Simulation summary

SrAg2SiO3Se (No. 1); MACE-MPA-0+D3(BJ) (machine-learned potential); E_f: -1.7 eV atom⁻¹
InGa6P4Sb3 (No. 8), +0.5% uniaxial strain along [010]; PBEsol (remark: doubtful: the gap is so narrow that the bands may be crossed or inverted); calculated direct band gap: 0.039 eV
C6H6In2F2O4 (No. 2); rVV10; effective mass of electrons: 0.97 m_e
TiMnO3 (R3c); rigid-ion Morse (force field); V/N: 11 Å3/atom [expt.: TiMnO3 (R-3): volume = 10.89 Å³/atom (diffraction)]
CoRu2 (Cmcm); r²SCAN; density of electronic states g(E) within roughly 0.2 eV on either side of the Fermi level: 1.204 states/eV per atom; GH: 175.1 GPa; VRH Young's modulus: 442.7 GPa; Hill-averaged Poisson ratio: 0.264; polycrystalline longitudinal elastic wave velocity vl: 6.859 km s⁻¹; shear sound speed (polycrystalline): 3.882 km s⁻¹
GaAlNBi (No. 156); HSE06; density of electronic states g(E) within roughly 0.2 eV on either side of the Fermi level: 0.223 states/eV per atom
La2TiZnAs2O2 (No. 115), -1.5% uniaxial strain along [100]; HSE06; calculated electronic band gap: 0.0 eV
potassium ruthenium oxide KRuO3 (No. 221); r²SCAN (remark: doubtful); E_f: -1.3 eV atom⁻¹
Hf2CSe MAX phase, +1.6% biaxial strain in the (0001) plane; HSE06; density of electronic states g(E) within roughly 0.2 eV on either side of the Fermi level: 0.133 states/eV per atom
C2H6Hg (P21/c), at 2 GPa; PBEsol+D3(BJ); effective mass of electrons: 0.79 m_e
MgIn2HfO6 (R-3); r2SCAN0; V/N: 12 Å3/atom
chalcopyrite AgInTe2, at 1 GPa; MACE-MPA-0 (machine-learned potential); V/N: 34 Å3/atom [expt.: AgInTe2 (I-42d) at ambient pressure: volume = 33.02 Å³/atom (diffraction)]
W3CAs (No. 63); PET-OMAD-S (machine-learned potential); V/N: 14 Å3/atom
intermetallic CaPdGa (No. 14); r2SCAN+D3(BJ)-ATM; calculated electronic band gap: 0.0 eV
AgZnBi (C2/m), +2.4% biaxial strain in the (010) plane; r²SCAN; V/N: 23 Å3/atom
zirconium nickel germanide Zr3Ni4Ge4 (No. 71), +2.4% biaxial strain in the (001) plane, other dimensions held; SevenNet-l3i5 (machine-learned potential); strain energy Es: 18.09 meV/atom; half-trace of the in-plane stress tensor (compression negative): 7.448 GPa
intermetallic Au4Zn2Al (No. 139), +1.6% biaxial strain in the (001) plane; AM05 (remark: doubtful: it relaxed to a cell whose proportions differ from the given one's by over 8%); V/N: 17 Å3/atom
rubidium calcium magnesium antimonide Rb2CaMgSb2 (No. 115), on the lattice of Rb2CaMgBi2; PBEsol; calculated electronic band gap: 1.1 eV
C18H16S2 (No. 14), at 3 GPa; r2SCAN+rVV10; V/N: 8 Å3/atom [expt.: C18H16S2 (P21/c) at ambient pressure: volume = 10.58 Å³/atom (300 K, diffraction)]
CdPo (No. 216); optB88-vdW; V/N: 40 Å3/atom [expt.: volume = 37.01 Å³/atom (diffraction)]
hexagonal Ge2Sb2Te5 (No. 164), +4.5% shear strain between [1-100] and [0001]; BEEF-vdW; strain energy Es: 2.003 meV/atom; shearing stress: 0.296 GPa
intermetallic Ir4In3Pb3 (No. 10); HSE06; E_f: 0.0 eV atom⁻¹
CdHgSTe (No. 156), +1.5% biaxial strain in the (11-20) plane; Stillinger-Weber (force field); strain energy Es: 3.368 meV/atom; half-trace of the in-plane stress tensor (compression negative): 1.226 GPa
intermetallic Mn2Fe3Ni2 (No. 107); PBEsol (remark: doubtful); E_f: 0.0 eV atom⁻¹